Simulation summary

crystal, space group, system, functional, remark, result, experiment
zincblende ZnSe, F-43m, -, DFT-HSE06, -, NAC-corrected ω_max at Γ 250 cm^-1; zone-center LO phonon frequency 250 cm^-1, "zone-centre LO phonon = 250 cm⁻¹ (zincblende, 298 K)"
dolomite CaMg(CO3)2, R-3, -, BEEF-vdW, -, V/N 11.2 Å3/atom, "volume = 10.67 Å³/atom (297 K, diffraction)"
LaCoGe₃, I4mm, -, RPBE, -, cell length a 4.400 Å; c lattice constant 10.020 Å, "a = 4.351, c = 9.872 Å (tetragonal BaNiSn3 type, 300 K, powder X-ray diffraction)"
CsBiGeS₄, P2₁/c, -, BLYP, -, V/N 35.4 Å3/atom, "volume = 28.72 Å³/atom (153 K, diffraction)"
perovskite KCuF3, I4/mcm, -, r2SCAN+rVV10, -, ΔH_f -2.43 eV/atom, -
Cu12Sb4S13, I-43m, -, OFR2, -, ΔH_f -0.26 eV/atom, "formation enthalpy = -929 kJ/mol (at 298 K, by electromotive force measurements)"
skutterudite RhAs₃, -, -, revPBE, -, ΔH_f -0.38 eV/atom, -
α-FeP₄, -, -, r2SCAN0, -, calculated band gap 2.83 eV, "band gap = 0.32 eV (monoclinic, 300 K, thermal gap, twice the resistivity activation energy, resistivity vs temperature)"
pyrochlore KOs₂O₆, -, -, DFT-r2SCAN, -, V/N 14.3 Å3/atom, volume = 14.25 Å³/atom (diffraction)
Sr₂SnSe₅, P2₁2₁2, -, r2SCANh, -, calculated smallest valence-to-conduction band separation at the same k-point 1.97 eV, -
fergusonite LaNbO₄, -, -, PBE+D3, -, V/N 13.9 Å3/atom, volume = 13.95 Å³/atom (diffraction)
rutile MgF₂, P4₂/mnm, -, r2SCAN0, the highest of several in any direction, zone-center LO phonon frequency 639 cm^-1, -
rhombohedral B₄C, -, -, DFT-PBE, -, static relative permittivity 9.2, static permittivity = 10 (rhombohedral)
cubic BaZrO₃, Pm-3m, -, vdW-DF-cx, -, ΔH_f -3.47 eV/atom, "formation enthalpy = -1779 kJ/mol (cubic perovskite, powder, 298.15 K, bomb calorimetry)"
Cu2ZnGeSe4, I-4, -, vdW-DF2, -, cell length a 5.862 Å; c lattice constant 11.647 Å, a = 5.61 Å (X-ray diffraction)
orthorhombic LaGaO₃, -, -, revTPSS, -, elastic tensor component C33 312 GPa; elastic tensor component C44 94.3 GPa; elastic tensor component C66 86.3 GPa, -
spinel MnFe2O4, Fd-3m, -, B3LYP, -, V/N 11.2 Å3/atom, volume = 10.96 Å³/atom (diffraction)
EuB6, Pm-3m, -, r2SCAN+D3, -, rigidity modulus μ of the isotropic aggregate 119 GPa; polycrystalline elastic modulus E 286 GPa; Poisson's ratio (polycrystalline average) 0.204; elastic tensor component C11 464 GPa; elastic tensor component C12 9.0 GPa; elastic tensor component C13 9.0 GPa, "C11 = 415 GPa (single crystal, 200 K, ultrasonic), C12 = 42 GPa (single crystal, 200 K, ultrasonic)"
γ-AgI, -, -, revPBE, -, cell length a 6.747 Å, "a = 6.495 Å (miersite, sphalerite type, 298 K, X-ray diffraction)"
CdCl2-type MnCl₂, -, -, DFT-r2SCAN, -, cell length a 3.685 Å; c lattice constant 18.222 Å, "a = 3.711, c = 17.59 Å (scacchite, 298 K, X-ray diffraction)"
TaMn₂, P6₃/mmc, -, PBE+D3, -, ΔH_f -0.27 eV/atom, "formation enthalpy = -43 kJ/mol (give or take 0.026, by direct synthesis calorimetry)"
Ba₂BiInS₅, Cmc2₁, structure from r2SCAN with the rVV10 vdW correction, DD-r2SCANH with spin-orbit coupling, -, calculated band gap 2.43 eV, band gap = 1.55 eV (UV-vis-NIR optical absorption)
sylvite (KCl), -, -, DFT-PBE, -, K_0 16 GPa, "bulk modulus = 17.4 GPa (rocksalt, 293 K)"
NbFeSb half-Heusler, -, -, RPBE, -, speed of sound for longitudinal waves 5.59 km s⁻¹; speed of sound (shear) 3.04 km s⁻¹; Debye temperature 384 K, "Debye temperature = 375 K (polycrystal, calorimetric, C/T vs T² fit below 11 K)"
tetragonal BaMoO₄, -, -, "r2SCAN, harmonic", -, NAC-corrected ω_max at Γ 912 cm^-1, -
CsCuS₆, P-1, -, DFT-r2SCAN, -, cell length a 7.290 Å; cell parameter along the b axis 10.855 Å; c lattice constant 11.259 Å; lattice angle α 74.38 deg; interaxial angle β 84.86 deg; γ 77.95 deg, -
tiemannite (HgSe), -, -, DFT-PBEsol, without LO-TO splitting, ω_max(Γ) 124 cm^-1, "highest zone-centre phonon = 133 cm⁻¹ (90 K, Raman scattering)"
CrF₂, P2₁/c, -, rev-vdW-DF2, -, ΔH_f -2.29 eV/atom, "formation enthalpy = -181 kcal/mol (single crystal, 298 K)"
Ba₄B₁₁O₂₀F, Cmc2₁, at the r2SCAN geometry, TASK, -, calculated band gap 7.63 eV, -
monoclinic Cu₂GeS₃, -, -, BLYP, -, cell length a 6.643 Å; cell parameter along the b axis 11.572 Å; c lattice constant 6.697 Å; interaxial angle β 109.25 deg, "a = 6.439, b = 11.307, c = 6.42 Å (polycrystal, powder XRD, on the paper's own axes)"
Heusler Ni₂NbGa, Fm-3m, -, r2SCAN+D4, -, ΔH_f -0.37 eV/atom, -
cyclohexasulfur (S), -, -, r2SCAN+rVV10, -, calculated smallest valence-to-conduction band separation at the same k-point 2.20 eV, -